Simulation summary

Calculations on IrC6N6H3 (P-31m) with DFT (PBEsol) yield a volume of 13.9 Å³ per atom. With DFT (r2SCAN), we obtain for AlZn3La (I4mm) (-0.8% axial strain in the [110] direction) a volume of 19.6 Å³ per atom. With hybrid DFT (HSE06), we obtain for PbSnAlKO6 (R3) a volume of 12.6 Å³ per atom. With DFT-LDA, we obtain for Ni2AuAl (P4/mmm) a volume of 12.3 Å³ per atom. With r2SCAN+rVV10, we obtain for Ta2NbWSe8 (Pmm2) (+1.5% biaxial strain in the (010) plane) a volume of 22.6 Å³ per atom. Calculations on Fe4Ge (I4/m) (parallel spins) with DFT (r2SCAN) (remark: doubtful) yield a volume of 12.1 Å³ per atom. With DFT (r2SCAN), we obtain for Lu3PBi2 (P-3m1) a volume of 26.6 Å³ per atom. With DFT (r2SCAN), we obtain for InSnO4 (I-4m2) a volume of 14.4 Å³ per atom. With SevenNet-0 (machine-learned potential), we obtain for SnSe (P6_3/mmc) a volume of 28.1 Å³ per atom. As measured, SnSe (Fm-3m) has a volume of 27.27 Å³/atom (diffraction). Calculations on PtMnBa2N (P4/mmm) (at 4 gigapascals) with MACE-MPA-0 (machine-learned potential) yield a volume of 22.8 Å³ per atom. Calculations on TaTi3C2Si2 (Pmm2) with MACE-MPA-0 (machine-learned potential) yield a volume of 13.6 Å³ per atom. Calculations on Al7Pt5 (Amm2) with SG4 yield a volume of 14.9 Å³ per atom.